DFT results

1. rhombohedral Al4C3 (space group R-3m): HSE (remark: without LO-TO splitting) highest Γ-point phonon frequency 890 cm⁻¹; vs experiment: highest zone-centre phonon = 864.4 cm⁻¹ (powder, Raman)
2. hexagonal Ag₄PdSr (space group P-6m2), keeping the SrPdCu₄ lattice: GGA-PBEsol (remark: without LO-TO splitting) highest Γ-point phonon frequency 355 cm⁻¹
3. rhombohedral Mg₂CaP₂O₈ (space group R-3): r2SCAN+D4 (remark: without LO-TO splitting) highest Γ-point phonon frequency 1197 cm⁻¹
4. tetragonal ordered In₀.₅Al₀.₅Sb₀.₂₅As₀.₇₅ (space group P-4m2): GGA-PBEsol (remark: without LO-TO splitting) highest Γ-point phonon frequency 345 cm⁻¹
5. orthorhombic ordered Sr₀.₅Ca₀.₅Ir₂Ge₂ (space group Cmmm): GGA-PBEsol (remark: without LO-TO splitting) highest Γ-point phonon frequency 269 cm⁻¹
6. monoclinic SnZrTiS₆ (space group Cm), (001) plane strained biaxially by -0.8%: MACE-MPA-0+D3(BJ) (machine-learned potential) (remark: without LO-TO splitting) highest Γ-point phonon frequency 340 cm⁻¹
7. orthorhombic ordered CdS₀.₄Te₀.₆ (space group Imm2): GGA-PBEsol (remark: without LO-TO splitting) highest Γ-point phonon frequency 264 cm⁻¹
8. hexagonal Ca₃NSb (space group P6₃/mmc): PET-MAD-S 1.6 (machine-learned potential) (remark: without LO-TO splitting) highest Γ-point phonon frequency 622 cm⁻¹
9. cubic BiNi₄In₄Sb₃ (space group P-43m): MACE-MPA-0 (machine-learned potential) (remark: without LO-TO splitting) highest Γ-point phonon frequency 166 cm⁻¹
10. tetragonal LuAs₂O₄Cl (space group P4/mmm): MACE-MPA-0 (machine-learned potential) (remark: without LO-TO splitting) highest Γ-point phonon frequency 557 cm⁻¹
11. MgScSe2 (space group R-3m): HISS (remark: without LO-TO splitting) highest Γ-point phonon frequency 271 cm⁻¹
12. orthorhombic ordered Mg₀.₂Cd₀.₈S₀.₄Se₀.₆ (space group Imm2): GGA-PBEsol (remark: without LO-TO splitting) highest Γ-point phonon frequency 327 cm⁻¹
13. cubic AlIrBe₄ (space group F-43m): SevenNet-0+D3(BJ) (machine-learned potential) (remark: without LO-TO splitting) highest Γ-point phonon frequency 833 cm⁻¹
14. VNiSi (space group P63/mmc): PET-OMat-S (machine-learned potential) (remark: without LO-TO splitting) highest Γ-point phonon frequency 392 cm⁻¹
15. trigonal SnGeSi (space group P3m1): SevenNet-l3i5 (machine-learned potential) (remark: without LO-TO splitting) highest Γ-point phonon frequency 399 cm⁻¹
16. trigonal Al₃Ga₂InAs₆ (space group P3m1), (0001) plane strained biaxially by +3%: HSE (remark: without LO-TO splitting) highest Γ-point phonon frequency 374 cm⁻¹
17. monoclinic Sr₅BaSPo₃Te₂ (space group Cm): PET-MAD-S 1.6 (machine-learned potential) (remark: without LO-TO splitting) highest Γ-point phonon frequency 173 cm⁻¹
18. BaRhCoP2 (space group I-4m2): r²SCAN (remark: without LO-TO splitting) highest Γ-point phonon frequency 379 cm⁻¹
19. BeCd2ZnTe4 (space group R3m), +3% biaxial strain in the (0001) plane, other dimensions held: HSE (remark: without LO-TO splitting) highest Γ-point phonon frequency 459 cm⁻¹
20. BiGaWO6 (space group P312): r²SCAN (remark: without LO-TO splitting) highest Γ-point phonon frequency 795 cm⁻¹
21. cubic AgAuNi₂ (space group Fm-3m): GGA-PBEsol (remark: without LO-TO splitting) highest Γ-point phonon frequency 218 cm⁻¹
22. orthorhombic ordered Hf₀.₅Ti₀.₅CoW (space group Imm2): HSE (remark: without LO-TO splitting) highest Γ-point phonon frequency 321 cm⁻¹
23. tetragonal SnMg₃Se₄ (space group P4/mmm), keeping the Mg₃SnS₄ lattice: HSE (remark: without LO-TO splitting) highest Γ-point phonon frequency 328 cm⁻¹
24. HP-clinoenstatite magnesium metasilicate, pressure: 2 GPa: PET-MAD-S 1.6 (machine-learned potential) (remark: without LO-TO splitting) highest Γ-point phonon frequency 1054 cm⁻¹; vs experiment: MgSiO3 (R-3) at ambient pressure: highest zone-centre phonon = 802 cm⁻¹ (powder, 293 K, Raman spectroscopy)